Simulation summary

tetragonal MgTl2SiTe4 (space group #121) was studied in r2SCAN meta-GGA, where its volume equals 32.4 A^3/atom.

Within DFT-LDA, Sc5O2 (space group C2/m) is found to have a volume of 15.9 A^3/atom.

Within r2SCAN meta-GGA, CuGeAsSe (space group Pca21) is found to have a volume of 21.8 A^3/atom.

monoclinic K3SiS3 (space group #12) was studied in r2SCAN meta-GGA, where its volume equals 27.5 A^3/atom.

rhombohedral BiGdSe3 (space group #160) was studied in r2SCAN meta-GGA, where its volume equals 30.1 A^3/atom.

trigonal CuCoZr2Ge2 (space group #156) was studied in r2SCAN meta-GGA, where its volume equals 16.0 A^3/atom.

Measurements on Ti7O13 (P-1) find a volume of 10.52 Å³/atom (diffraction). Within r2SCAN meta-GGA, Magnéli phase Ti7O13 is found to have a volume of 10.5 A^3/atom.

Within r2SCAN meta-GGA, orthorhombic OsDyB2 (space group #62) is found to have a volume of 12.4 A^3/atom.